First-principles data

Within MACE-MPA-0 (machine-learned potential), PbSi4C4Sn (Imm2) is found to have a lowest q = 0 optical phonon frequency ν_opt (minus sign if imaginary) of 50.90 cm^-1.
Within AM05, a two-dimensional structure of indium monoselenide is found to have a conduction band minimum below the vacuum level of 4.3 eV.
Ge4STeSe2 (Pm) was studied in rVV10, where its mean atomic volume equals 26 Å3/atom.
Within PBE, Tl3Al (P-6m2) (at 2 GPa) is found to have a cell parameter a of 3.366 Å, a unit cell dimension c of 10.80 Å, a mass density of 10.03 g cm⁻³, an average distance from each atom to its closest neighbor of 3.163 Å, a minimum first-shell coordination distance d_min of Tl of 3.095 Å and a maximum distance from Tl to its first-shell neighbors of 3.567 Å.
ordered Zr0.5Ti0.5Si (Pmn21) (-1.2% equibiaxial strain in (001)) was studied in PBE, where its maximum distance from Si to its first-shell neighbors equals 2.935 Å and its out-of-plane strain normal to (001) equals 0.633 %.
Within PBE, Ca2AgGa (Amm2) is found to have an enthalpy of formation of -0.4 eV atom⁻¹.
Within rSCAN, a sheet of BiSbSe3 (remark: doubtful) is found to have a conduction band minimum below the vacuum level of 5.1 eV.
Zr5Hf2CN6 (Cm) (-1.2% equibiaxial strain in (001)) was studied in PBE, where its DOS near EF (about ±0.4 eV) equals 0.282 states/eV per atom.
VTaLi2O6 (R3) was studied in PBE, where its mean atomic volume equals 10 Å3/atom.
Mo3TiS8 (P-6m2) was studied in rVV10 (remark: without LO-TO splitting), where its maximum zone-center phonon frequency (no LO-TO splitting) equals 436 cm^-1.
Within rev-vdW-DF2, W2O5 (Cmmm) (+1% biaxial strain in the (001) plane, other dimensions held) is found to have an average distance from each atom to its closest neighbor of 1.925 Å, a minimum first-shell coordination distance d_min of O of 1.887 Å and a maximum distance from O to its first-shell neighbors of 2.192 Å.
Within PET-OMAD-S+D3(BJ) (machine-learned potential), Sc2Y3N5 (R-3m) is found to have a mean atomic volume of 13 Å3/atom.
Within PBE, a two-dimensional structure of ScBiSe2Te is found to have a computed band-gap energy of 1.5 eV.
ZnCd2MgO4 (Pm) (+3% [001] uniaxial strain, lateral dimensions fixed) was studied in PBEsol, where its computed lowest direct band-gap energy E_dir equals 0.436 eV.
Within B3LYP, strontium titanate (P4/mbm) (+1.6% equibiaxial strain in (110)) is found to have a computed band-gap energy of 3.5 eV. When unstrained SrTiO3 (cubic perovskite, Pm-3m) is measured, the band gap is 3.25 eV.
Within PBE, rock-salt scandium bismuthide (Fm-3m) is found to have a mean atomic volume of 27 Å3/atom.
Within PBEsol, CdSnP2 (R3m) is found to have a DOS near EF (about ±0.2 eV) of 0.138 states/eV per atom.
Within PBEsol, NiCuRu (I4mm) is found to have a resistivity–mean free path product in the basal plane of 5.237 10⁻¹⁶ Ω m² and a ρλ along the c-axis of 8.494 10⁻¹⁶ Ω m².
Within PET-OMAD-S (machine-learned potential), YInSc3N5 (I4mm) is found to have a mean atomic volume of 12 Å3/atom.
NbSc3N4 (Pm-3m) (lattice fixed to that of HfSc3N4) was studied in PBEsol, where its DOS near EF (about ±0.2 eV) equals 0.211 states/eV per atom.
Within rVV10, a sheet of HfSnS4 is found to have an IP of 6.7 eV.
Within PBEsol, AlBaSi (P-6m2) is found to have a lowest q = 0 optical phonon frequency ν_opt (minus sign if imaginary) of 116.9 cm^-1.
CdLi2SiO4 (C2221) (ε_[001] = +1%, uniaxial) was studied in PBE (remark: doubtful), where its reciprocal of the direction-averaged inverse hole effective mass equals 3.211 mₑ.
AlB2-type hafnium diboride was studied in PBE, where its bulk elastic modulus equals 251 GPa. As measured, it has a bulk modulus of 282 GPa (powder, radial X-ray diffraction under pressure).